Al2BiSbO8 (Immm) / DFT-r2SCAN / lattice parameter a: 6.183 Å / lattice parameter b: 6.374 Å / lattice parameter c: 6.492 Å / theoretical density: 6.656 g/cm^3 / average distance from each atom to its closest neighbor: 1.937 Å
tetragonal ordered CdS0.75Se0.25 (#115) / AM05 (remark: doubtful) / ⟨ε∞⟩: 6.794 / polarization-averaged long-wavelength refractive index: 2.607 [experiment: CdS0.75Se0.25 (alloy, P63mc): refractive index 2.32 (film, transmission)]
trigonal ZrGeS3Te (#156), lattice parameters set to ZrSnS3Te values / DFT (LDA) / density of states N(E) averaged over approximately EF ± 0.2 eV: 0.206 states/eV per atom
IrRhPt10 (I4/mmm) / DFT-r2SCAN / theoretical density: 20.63 g/cm^3 / average distance from each atom to its closest neighbor: 2.745 Å / lattice parameter a: 3.917 Å / lattice parameter c: 23.57 Å / average distance d_avg from Rh to the 12 nearest atoms: 2.737 Å / average distance d_avg from Ir to the 12 nearest atoms: 2.737 Å
orthorhombic RuAl2 (#62) / DFT-r2SCAN / atomic volume: 13.8 Å3/atom
AlB2N3 (Cm) / rev-vdW-DF2 (remark: without LO-TO splitting) / highest phonon wavenumber at q = 0 (without LO–TO splitting): 1291 cm^-1
monoclinic Sr2Ga2O5 (#12), lattice parameters set to Sr2In2O5 values / MS-PBEl / calculated lowest direct bandgap: 1.594 eV
Ti2Mg (I4/mmm) / DFT-r2SCAN / theoretical density: 3.530 g/cm^3 / average distance from each atom to its closest neighbor: 2.810 Å / lattice parameter a: 2.840 Å / lattice parameter c: 14.00 Å / mean bond length between the Mg site and its 12 nearest neighbours: 3.099 Å
tetragonal MgInBr2Cl (#123), +1% uniaxial deformation along [110] / revM11 / calculated lowest direct bandgap: 8.309 eV
orthorhombic MgTiAu4 (#65) / DFT-r2SCAN / lowest zone-centre optic mode frequency (negative when imaginary): 34.56 cm^-1
monoclinic Sc2GeSe4 (#12) / mTASK / harmonic mean of the directional hole effective masses: 0.691 m0
rhombohedral NiCoS2 (#166) / AM05 / atomic volume: 14.6 Å3/atom
CaCdSi2N4 (I-4) / HLE17 / harmonic mean of the directional hole effective masses: 1.486 m0
orthorhombic Sr2Zn4GaSnGe2 (#38) / r²SCAN+SOC / density of states N(E) averaged over approximately EF ± 0.2 eV: 0.190 states/eV per atom
In3AlAs2Sb2 (Cmm2) / mBJ / conduction-band effective mass: 0.06 m0
tetragonal Y3LiAl2 (#123) / DFT-HSE06 (remark: without LO-TO splitting) / highest phonon wavenumber at q = 0 (without LO–TO splitting): 302 cm^-1
Au2InSn (R3m) / DFT-PBEsol (remark: doubtful) / average Fermi velocity: 10.46 10⁵ m/s
GeTa3C3Sn (Amm2) / vdW-DF-cx (remark: doubtful: it includes the strain energy of another functional's geometry) / ΔEf: 0.39 eV atom⁻¹
rhombohedral K2MgC2O6 (#166) / DFT-PBEsol / atomic volume: 12.0 Å3/atom
orthorhombic BaCuO2 (barium cuprate) (#63) / DFT (LDA) (remark: doubtful: it includes the strain energy of another functional's geometry) / ΔEf: -1.95 eV atom⁻¹
triclinic CaB2ZrS3O3 (#1) / DFT-r2SCAN / calculated lowest direct bandgap: 2.719 eV
Zr2O (P-3m1) / DFT-PBEsol / ΔEf: -1.87 eV atom⁻¹
tetragonal ordered BeS0.5Se0.5 (#122), at 12 GPa / DFT-PBEsol / lowest zone-centre optic mode frequency (negative when imaginary): 153.1 cm^-1 / ⟨ε∞⟩: 6.020 / polarization-averaged long-wavelength refractive index: 2.454 / refractive index difference ne − no: 0.001
trigonal InSb3N2As2 (#156) / r²SCAN-L / conduction-band effective mass: 0.62 m0